Computed values

[HISS] tetragonal Ni8Li [I4/mmm]: calculated E_g = 0.0 eV
[SevenNet-l3i5 (machine-learned potential)] tetragonal FeCo3Cd4 [P4/mmm] (remark: doubtful: it relaxed to a cell whose proportions differ from the given one's by over 8%): B_0 = 129 GPa
[LAK] In3PAs2 [I-4m2]: calculated E_g = 0.6 eV [experiment: In3PAs2 (alloy, F-43m): band gap 0.7 eV (0 K, transmission edge and photoluminescence)]
[SevenNet-0 (machine-learned potential)] rhombohedral Cd5Se4Te [R3m]: B_0 = 42 GPa
[HSE06] tetragonal MnFe5Ga4 [P4/mmm], +2.25% shear, axes [100] and [001] (remark: doubtful: it relaxed to a cell whose proportions differ from the given one's by over 8%): net magnetic moment μ = 1.8 μ_B/atom
[MS-B86bl] tetragonal Cu3Ni [P4/mmm]: cell volume per atom = 11 Å³ per atom
[r2SCAN] anti-K2NiF4-type Ca4As2O, biaxial ε_∥ = -1.5%, (100) plane: cell volume per atom = 22 Å³ per atom
[r2SCAN+rVV10] trigonal Mo2SSe2Te [P3m1], biaxial ε_∥ = +3%, (0001) plane: lattice parameter a = 3.429 Å, c-axis lattice parameter = 13.00 Å, ρ = 6.395 g/cm3, average distance from each atom to its closest neighbor = 2.550 Å, minimum first-shell distance around Se = 2.547 Å, first-shell Se bond distance (max.) = 2.569 Å
[r2SCAN+D3(BJ)] 2H-vanadium(IV) sulfide (remark: doubtful: a missing or small moment may come from starting with too little spin, or none): E − E_1T = -38.04 meV atom⁻¹
[PBEsol] Li2AgAsSeS3 [Cm] (remark: doubtful): R(589 nm) = 24.41 %, extinction coefficient at 589 nm = 1.098
[r2SCAN] tetragonal CuMn2InTe4 [I-42m]: conduction-band effective mass = 0.62 mₑ
[r2SCAN] rutile vanadium(IV) oxide [P42/mnm], -1.5% [110] uniaxial strain: mean strain normal to the load axis = 0.240 %
[PBEsol] trigonal Cr2SbTe6 [P-31m]: calculated E_g = 0.0 eV
[rev-vdW-DF2] trigonal Zr2TiWS8 [P-3m1]: D(E) averaged from about 0.4 eV below to about 0.4 eV above E_F = 0.279 states/eV per atom
[r2SCAN] rhombohedral AgNi8In3 [R3m], under 5 GPa: cell volume per atom = 13 Å³ per atom
[PBEsol] monoclinic Co3NiAl2 [Cm], biaxial ε_∥ = +0.8%, (100) plane: cell volume per atom = 11 Å³ per atom
[PBEsol] Pb2HfS4 [Pbam]: hole eff. mass (directional harmonic avg.) = 0.255 mₑ, Hill-averaged shear modulus G_H = 19.08 GPa, VRH Young's modulus = 50.53 GPa, Poisson's ratio from the Hill-averaged bulk and shear moduli = 0.324, speed of sound (longitudinal, polycrystalline) = 3.200 km/s
[r2SCAN] hexagonal Zn3PdGa2Al3 [P-62m]: lowest zone-centre optic mode frequency (negative when imaginary) = 48.41 1/cm
[PBEsol] cubic Cu2MnGa [Fm-3m]: cell volume per atom = 13 Å³ per atom
[LDA] monoclinic iron(II) pyrophosphate [C2/m]: maximum site-projected spin moment = 3.590 μ_B
[PET-OMat-S (machine-learned potential)] Cd4S3Se [Pmn21]: E_form = -0.6 eV atom⁻¹
[HISS] tetragonal Mg3NbAu4 [P4/mmm]: calculated E_g = 0.0 eV
[r2SCAN+SOC] half-Heusler TaIrGe: calculated E_g = 1.1 eV [experiment: band gap 1.64 eV (cubic half-Heusler (LiAlSi-type), ceramic, 300 K, UV-vis diffuse reflectance)]
[PBEsol] cubic Fe3Zn [Fm-3m]: lattice parameter a = 5.707 Å, ρ = 8.325 g/cm3, average distance from each atom to its closest neighbor = 2.471 Å, minimum nearest-neighbour distance for Fe = 2.471 Å